First-principles data

According to DFT-PBEsol, Hf2ZrTiO8 [C222] (+1.5% biaxial strain in the (001) plane, other dimensions held) has a lowest optical phonon at the zone centre (negative if imaginary) of 106.9 cm⁻¹. At the PET-MAD-S 1.6 (machine-learned potential) level, AuPb4 [Ccce, No. 68] shows a volume of 29.6 Å³ per atom. At the DFT (r2SCAN) level, Th3Si2 [P4/mbm, No. 127] (-2% (100) biaxial strain) shows a volume of 25.1 Å³ per atom. In experiments on unstrained Th3Si2 (P4/mbm), the volume is 25.50 Å³/atom (diffraction). At the DFT (LDA) level, an atomically thin sheet of CdGeBr6 shows an electron affinity of 5.54 eV.